Simulation summary

With r2SCAN with spin–orbit coupling, we obtain for Fr2NaScI6 (space group Fm-3m) a VB spin splitting of 0.00 meV, a spin-splitting coefficient αVB of 0.00 eV Å, a CB spin splitting of 0.00 meV and a CB spin-splitting coefficient α of 0.00 eV Å. With r²SCAN, we obtain for Y2NiP (space group Amm2) an average interband ε₂ between 800 and 2500 nm of 19. With r2SCAN+U shifted to the HSE06 gap, we obtain for Na2CoFeF8 (space group Cmmm) a refractive index at 589 nm for light polarized along a of 1.60, a refractive index along the b axis at 589 nm of 1.44 and a n (E ∥ c, λ = 589 nm) of 1.52. With r²SCAN, we obtain for TlCu2O2 (space group Imma) a volume per atom of 15.0 Å3/atom. Measurements on it find a volume of 14.99 Å³/atom (diffraction).